DFT results

compound & space group & system & method & result & lab value \\
\hline
TaNiAl$_{2}$ & I$\bar{4}$m2 & - & vdW-DF2 & density of states within about 0.2 eV of the Fermi energy 0.792 states/eV per atom; average Fermi velocity 3.203 10⁵ m/s & - \\
Ge$_{2}$TeS & - & ultrathin sheet & PW91 & heat of formation -0.12 eV per atom & - \\
AuCuSn$_{8}$ & C222 & - & DFT (PBEsol) & heat of formation -0.07 eV per atom & - \\
TiV$_{2}$TaO$_{8}$ & Pm & - & DFT (r2SCAN) & magnetic moment 0.25 Bohr magnetons per atom & - \\
Mo4GaS8 & F-43m & - & DFT (PBE) & volume per atom 18.2 Å^3/atom & volume = 17.77 Å³/atom (diffraction) \\
PtNiGe2 & - & (010) film, about 11 Å thick (on the ordered crystal's own axes), with Si for the outermost Ge & r2SCAN+SOC & calculated bandgap energy 0.00 eV & - \\
Ge$_{3}$Sn$_{3}$N$_{8}$ & Pm & - & vdW-DF-C09 & heat of formation -0.01 eV per atom & - \\
(010)-oriented Ta$_{2}$NbTe$_{6}$ surface & Cm & slab thickness = 3.6 Å & DFT (PBE) & average distance from each atom to its closest neighbor 2.686 Å; extent of the slab's atomic coordinates along the surface normal 3.010 Å; shortest nearest-neighbor distance 2.683 Å & - \\
tetragonal HfO6RuSr2 & I4/m & - & DFT (r2SCAN) & density of states within about 0.4 eV of the Fermi energy 0.248 states/eV per atom; spin polarization P close to the Fermi level -99.33 %; maximum site-projected spin moment 1.484 Bohr magnetons & - \\
lithium hexafluorohafnate (Li$_{2}$HfF$_{6}$) & P$\bar{3}$1m & (10$\bar{1}$0) surface plane, slab thickness = 17.2 Å & DFT (r2SCAN) & IP 9.29 eV & - \\
TaSiC2 & P63mc & neutral Ta vacancy, 32-atom cell, from the pure elements & PET-OMat-S (machine-learned potential) & defect formation energy 3.22 eV & - \\
AlGaO$_{3}$ & R3c & - & MACE-MPA-0 (machine-learned potential) & Hill shear modulus 116.4 GPa; Young's modulus (Voigt–Reuss–Hill average) 296.7 GPa; C$_{11}$ 408.0 GPa; C$_{12}$ 165.6 GPa; C$_{13}$ 119.4 GPa; C$_{33}$ 360.5 GPa & - \\
(001)-oriented ZnPt surface & P2$_{1}$3 & slab thickness = 4.9 Å & DFT (PBEsol) & density of states within about 0.2 eV of the Fermi energy 0.431 states/eV per atom & - \\
Fe$_{4}$Cu$_{2}$PtNi & Amm2 & - & DFT (r2SCAN) & volume per atom 12.2 Å^3/atom & - \\
Ru$_{4}$GeSi$_{3}$ & R3 & Ga dopant on a Ge site, 1/4 substitution & DFT (PBEsol) & calculated electronic gap between occupied and empty levels 0.000 eV & - \\
InGa3AlP5 & R3m & - & DFT (PBEsol) & C$_{13}$ 41.34 GPa; C$_{33}$ 163.7 GPa; C$_{44}$ 39.60 GPa; Poisson's ratio (Hill) 0.262; H$_{V}$ (empirical estimate) 6.868 GPa; longitudinal sound speed in the polycrystalline material 5.965 km s⁻¹ & - \\